Computed values

K$_{2}$RhS$_{2}$ (potassium rhodium sulfide) (Immm, orthorhombic)
functional: DFT (r2SCAN)
magnetic moment: 0.00 μB per atom

Zn2CrO4 (I-42d)
functional: r2SCAN+U
density: 4.83 g/cm³
energy above competing phases: 123 meV/atom

Ba$_{3}$P$_{14}$ (barium phosphide) (C2/m, monoclinic)
functional: r2SCAN+rVV10
volume: 27.2 Å³ per atom
observed: Ba3P14 (P21/c): volume 24.94 Å³/atom (diffraction)

NaNdS$_{2}$ (sodium neodymium sulfide) (R-3m, rhombohedral)
functional: hybrid DFT (HSE06)
remark: 4f levels left out
calculated band gap: 3.06 eV

ErCuS$_{2}$ (erbium copper sulfide) (P3m1, trigonal)
functional: rev-vdW-DF2
formation energy: -1.46 eV per atom

NaMoO$_{3}$ (sodium molybdenum oxide) (Pnma, orthorhombic)
functional: DFT (r2SCAN)
density: 4.90 g/cm³
energy above competing phases: 6 meV/atom
cohesive energy: 5.24 eV/atom
states at Fermi level: 0.23 per eV per atom

ThCoSi (thorium cobalt silicide) (Immm, orthorhombic)
functional: DFT-PBE
density: 9.16 g/cm³
energy above competing phases: 77 meV/atom
cohesive energy: 5.92 eV/atom
states at Fermi level: 0.94 per eV per atom

CeZn$_{5}$ intermetallic (P6/mmm, hexagonal)
functional: DFT (r2SCAN)
formation energy: -0.32 eV per atom

KAu intermetallic (Pm-3m, cubic)
functional: DFT-PBE
calculated band gap: 0.00 eV

LiMgCr2O7 (P1)
functional: r2SCAN+U
remark: the magnetic order is undecided
magnetic moment: 0.09 μB per atom

Fe$_{3}$Co$_{8}$Be$_{2}$Si$_{3}$ (iron cobalt beryllium silicide) (Pm-3m, cubic)
functional: DFT (r2SCAN)
largest atomic moment: 2.88 μB
magnetisation: 1.13 T
size of the spin polarisation at Fermi level: 96 %
lead of parallel spins over the best other order: 129 meV per magnetic atom

Sr3AsF3 (Pm-3m)
functional: r2SCAN+rVV10
magnetic moment: 0.00 μB per atom

Tl$_{2}$NiPdF$_{6}$ (thallium nickel palladium fluoride) (Fm-3m, cubic)
functional: r2SCAN+U
largest atomic moment: 1.70 μB
magnetisation: 0.00 T

NaCu$_{4}$Te$_{2}$Se (R3m, rhombohedral)
functional: DFT (r2SCAN)
density: 6.08 g/cm³
energy above competing phases: 75 meV/atom
cohesive energy: 3.23 eV/atom
states at Fermi level: 0.39 per eV per atom

LiGaO2 (I41/amd)
functional: DFT (r2SCAN)
magnetic moment: 0.00 μB per atom

CaAgP (calcium silver phosphide) (Pnma, orthorhombic), gap: HSE06, wavelength: 589, thickness: 500
functional: r2SCAN with independent particles and HSE06's gap, at 589 nm
refractive index at 589 nm: 4.17
birefringence at 589 nm: 0.854